DFT results

Task: estimate the PBE result for GeSi2O6 in C222 (at 3 GPa).
Answer: cell length a 5.159 Å, unit-cell edge length b 9.011 Å, c-axis length 5.700 Å, density 2.817 g/cm3, mean nearest-neighbour (NN) spacing 1.639 Å and minimum first-shell distance around Si 1.621 Å

Task: estimate the PBE+U result for La8CoNi3O17 in C2.
Answer: cell length a 11.18 Å, unit-cell edge length b 11.01 Å, c-axis length 6.849 Å and β (conventional cell) 113.8 °

Task: estimate the PBE result for WTiO4 in Cmmm (+3% uniaxial strain along [010]).
Answer: cell length a 6.696 Å, unit-cell edge length b 7.133 Å, c-axis length 2.844 Å, density 7.229 g/cm3, mean nearest-neighbour (NN) spacing 1.999 Å and minimum first-shell distance around O 1.975 Å

Q: What does PBE give for Li2NiMn3O8 in R-3m (+1% biaxial strain in the (0001) plane) (remark: not the ground state)?
A: The cell length a is 5.829 Å, the c-axis length is 14.41 Å, the density is 4.294 g/cm3, the mean nearest-neighbour (NN) spacing is 1.937 Å, the minimum first-shell distance around Mn is 1.915 Å and the first-shell Mn bond distance (max.) is 1.963 Å.

Q: What does r2SCAN give for Ag3Se2Tl in C2/m (biaxially strained by -0.8% in the (001) plane)?
A: The cell length a is 16.36 Å, the unit-cell edge length b is 4.295 Å, the c-axis length is 8.943 Å, the density is 7.960 g/cm3, the mean nearest-neighbour (NN) spacing is 2.752 Å and the minimum first-shell distance around Se is 2.598 Å.

Task: estimate the r2SCAN result for N4Ta3W3 in P4mm (uniaxial strain ∥ [001]: +1.5%).
Answer: cell length a 3.020 Å, c-axis length 12.92 Å, density 16.20 g/cm3, mean nearest-neighbour (NN) spacing 2.188 Å, minimum first-shell distance around W 2.171 Å and first-shell W bond distance (max.) 2.317 Å

Q: What does PBE give for AuCuSn2 in P-3m1 (uniaxial strain ∥ [1-100]: -1.5%)?
A: The cell length a is 4.274 Å, the c-axis length is 5.341 Å, the density is 9.658 g/cm3, the mean nearest-neighbour (NN) spacing is 2.714 Å, the minimum first-shell distance around Sn is 2.758 Å and the first-shell Sn bond distance (max.) is 2.878 Å.
Experiment gives unstrained AuCuSn2 (P-3m1) a = 4.26, c = 5.269 Å (single crystal, X-ray diffraction).

Q: What does PBEsol give for N2VZr in P-3m1 (biaxially strained by -3% in the (0001) plane)?
A: The cell length a is 2.848 Å, the c-axis length is 5.619 Å, the density is 7.158 g/cm3, the mean nearest-neighbour (NN) spacing is 2.108 Å, the minimum first-shell distance around V is 2.048 Å and the first-shell V bond distance (max.) is 2.048 Å.

Task: estimate the PBEsol result for orthorhombic tridymite (SiO2) in C2221 (+1.5% uniaxial strain along [010]).
Answer: cell length a 5.008 Å, unit-cell edge length b 9.003 Å, c-axis length 8.287 Å, density 2.136 g/cm3, mean nearest-neighbour (NN) spacing 1.615 Å and minimum first-shell distance around Si 1.610 Å
Experiment gives SiO2 (C2221) a = 5.034, b = 8.755, c = 8.212 Å (diffraction, on the paper's own axes). Experiment gives unstrained SiO2 (α-tridymite, C2221) a density of 2.26 g/cm³ (natural mineral).

Q: What does PBEsol give for Co3Fe4Ni in Pmm2?
A: The cell length a is 2.475 Å, the unit-cell edge length b is 8.221 Å, the c-axis length is 4.250 Å, the density is 8.813 g/cm3, the mean nearest-neighbour (NN) spacing is 2.448 Å and the minimum first-shell distance around Ni is 2.432 Å.

Task: estimate the PBE+D3(BJ) result for HfSn3Se8 in P-4m2 (at 4 GPa).
Answer: cell length a 4.442 Å, c-axis length 14.69 Å, density 6.682 g/cm3, mean nearest-neighbour (NN) spacing 2.609 Å, minimum first-shell distance around Se 2.554 Å and first-shell Se bond distance (max.) 2.644 Å

Q: What does PBEsol give for AgH4Na3O4 in Cm?
A: The cell length a is 10.84 Å, the unit-cell edge length b is 6.937 Å, the c-axis length is 3.383 Å, the density is 3.290 g/cm3, the mean nearest-neighbour (NN) spacing is 1.427 Å and the β (conventional cell) is 103.7 °.

Q: What does PBEsol give for β-copper(I) aluminate (biaxially strained by +3% in the (010) plane)?
A: The cell length a is 5.366 Å, the unit-cell edge length b is 6.133 Å, the c-axis length is 5.455 Å, the density is 4.533 g/cm3, the mean nearest-neighbour (NN) spacing is 1.831 Å and the minimum first-shell distance around Al is 1.781 Å.
In experiments on unstrained CuAlO2 (rhombohedral, R-3m), the density is 5.104 g/cm³ (X-ray).

Task: estimate the r2SCAN result for MgHf2O5 in Cmcm (-2.4% uniaxial strain along [010]).
Answer: cell length a 3.976 Å, unit-cell edge length b 10.01 Å, c-axis length 10.42 Å, density 7.386 g/cm3, mean nearest-neighbour (NN) spacing 1.998 Å and minimum first-shell distance around Hf 1.950 Å

Q: What does PBEsol give for beta-tin monotelluride?
A: The cell length a is 6.286 Å, the density is 6.586 g/cm3, the mean nearest-neighbour (NN) spacing is 3.143 Å, the minimum first-shell distance around Te is 3.143 Å and the first-shell Te bond distance (max.) is 3.143 Å.
When it is measured, a = 6.313 Å (300 K) and the density is 6.45 g/cm³ (cubic).

Task: estimate the PBE result for ordered CoGe0.25Si0.75 in R3 (at 5 GPa).
Answer: cell length a 6.274 Å, c-axis length 7.743 Å, density 7.411 g/cm3, mean nearest-neighbour (NN) spacing 2.319 Å, minimum first-shell distance around Ge 2.356 Å and first-shell Ge bond distance (max.) 2.765 Å

Q: What does PBEsol give for HfZrC2O8 in I-4m2 (at 6 GPa)?
A: The cell length a is 6.315 Å, the c-axis length is 5.419 Å, the density is 6.481 g/cm3, the mean nearest-neighbour (NN) spacing is 1.513 Å, the minimum first-shell distance around O is 1.390 Å and the first-shell O bond distance (max.) is 1.391 Å.

Q: What does PBE give for Ba2BiMn2Sb3 in Immm (biaxially strained by +3% in the (001) plane)?
A: The cell length a is 4.623 Å, the unit-cell edge length b is 4.697 Å, the c-axis length is 23.80 Å, the density is 6.160 g/cm3, the mean nearest-neighbour (NN) spacing is 3.114 Å and the minimum first-shell distance around Sb is 2.757 Å.

Q: What does r²SCAN+D3(BJ) give for HfS5SeSn2 in P3m1?
A: The cell length a is 3.676 Å, the c-axis length is 17.95 Å, the density is 5.181 g/cm3 and the mean nearest-neighbour (NN) spacing is 2.577 Å.

Task: estimate the r2SCAN result for ordered Ga0.4Al0.6Sb in Imm2.
Answer: cell length a 4.363 Å, unit-cell edge length b 21.80 Å, c-axis length 6.158 Å, density 4.702 g/cm3, mean nearest-neighbour (NN) spacing 2.664 Å and minimum first-shell distance around Ga 2.657 Å

Task: estimate the PBE result for Cd6S3Se2Te in P4/mmm (at 8 GPa).
Answer: cell length a 3.902 Å, c-axis length 16.52 Å, density 6.970 g/cm3, mean nearest-neighbour (NN) spacing 2.709 Å, minimum first-shell distance around S 2.715 Å and first-shell S bond distance (max.) 2.825 Å

Q: What does PBEsol give for potassium bisulfide in P2_1/m?
A: The cell length a is 4.272 Å, the unit-cell edge length b is 4.868 Å, the c-axis length is 6.493 Å, the density is 1.811 g/cm3, the mean nearest-neighbour (NN) spacing is 1.875 Å and the β (conventional cell) is 101.5 °.
In the lab, KHS (P21/m) shows a = 4.306, b = 4.91, c = 6.538 Å (4 K, neutron powder diffraction, on the paper's own axes). In the lab, KHS (hexagonal, R-3m) shows a density of 1.69 g/cm³ (298 K).

Q: What does PBEsol give for Mg2S3SeZn2 in P3m1?
A: The cell length a is 3.944 Å, the c-axis length is 12.86 Å, the density is 3.397 g/cm3, the mean nearest-neighbour (NN) spacing is 2.387 Å, the minimum first-shell distance around S is 2.319 Å and the first-shell S bond distance (max.) is 2.457 Å.

Task: estimate the PBE result for Sc2PtGa in Fm-3m.
Answer: cell length a 6.673 Å, density 7.930 g/cm3 and mean nearest-neighbour (NN) spacing 2.889 Å

Task: estimate the PBE result for LiNa2S6Sc3 in P2/m.
Answer: cell length a 6.399 Å, unit-cell edge length b 3.806 Å, c-axis length 9.192 Å, density 2.823 g/cm3, mean nearest-neighbour (NN) spacing 2.556 Å and β (conventional cell) 92.51 °

Q: What does PBEsol give for β-K2SO4-type dibarium silicate (at 2 GPa)?
A: The cell length a is 7.453 Å, the unit-cell edge length b is 5.716 Å, the c-axis length is 10.11 Å, the density is 5.653 g/cm3, the mean nearest-neighbour (NN) spacing is 1.926 Å and the minimum first-shell distance around Ba is 2.624 Å.
When Ba2SiO4 (Pnma) is measured, a = 7.513, b = 5.772, c = 10.225 Å (diffraction, on the paper's own axes). When Ba2SiO4 (Pnma) at ambient pressure is measured, the density is 5.48 g/cm³ (Eu2+-activated phosphor).

Task: estimate the PBEsol result for BiFeO6PbSr in F-43m (at 4 GPa).
Answer: cell length a 8.045 Å, density 8.363 g/cm3, mean nearest-neighbour (NN) spacing 2.078 Å and average of the 12 shortest interatomic distances from the Pb site 2.849 Å

Task: estimate the r2SCAN result for Nb2Se3 in P2_1/m.
Answer: cell length a 6.600 Å, unit-cell edge length b 3.469 Å, c-axis length 9.275 Å, density 6.814 g/cm3, mean nearest-neighbour (NN) spacing 2.577 Å and β (conventional cell) 104.1 °
Experimentally, it has a = 6.503, b = 3.434, c = 9.215 Å (diffraction, on the paper's own axes) and a density of 7.012 g/cm³ (Mo2S3 type, X-ray density, X-ray diffraction).

Q: What does PBE give for Fe6SiZn in P2/m?
A: The cell length a is 2.518 Å, the unit-cell edge length b is 7.744 Å, the c-axis length is 4.971 Å, the density is 7.543 g/cm3, the mean nearest-neighbour (NN) spacing is 2.439 Å and the β (conventional cell) is 103.3 °.

Q: What does PBEsol give for CuO4Y2 in I4/mmm?
A: The cell length a is 3.825 Å, the c-axis length is 11.55 Å, the density is 5.999 g/cm3, the mean nearest-neighbour (NN) spacing is 2.092 Å, the minimum first-shell distance around Cu is 1.913 Å and the first-shell Cu bond distance (max.) is 1.913 Å.
When it is measured, a = 3.86, c = 11.72 Å (powder, X-ray diffraction).

Q: What does PBEsol give for WNiSi in Amm2 (at 6 GPa)?
A: The cell length a is 7.549 Å, the unit-cell edge length b is 4.761 Å, the c-axis length is 7.965 Å, the density is 12.56 g/cm3, the mean nearest-neighbour (NN) spacing is 2.399 Å and the minimum first-shell distance around Ni is 2.232 Å.

Q: What does r2SCAN give for Ag2Cl6LiSc in Fm-3m (at 6 GPa)?
A: The cell length a is 9.325 Å, the density is 3.934 g/cm3, the mean nearest-neighbour (NN) spacing is 2.494 Å, the minimum first-shell distance around Sc is 2.383 Å, the first-shell Sc bond distance (max.) is 2.383 Å and the ΔV/V0 is -11.68 %.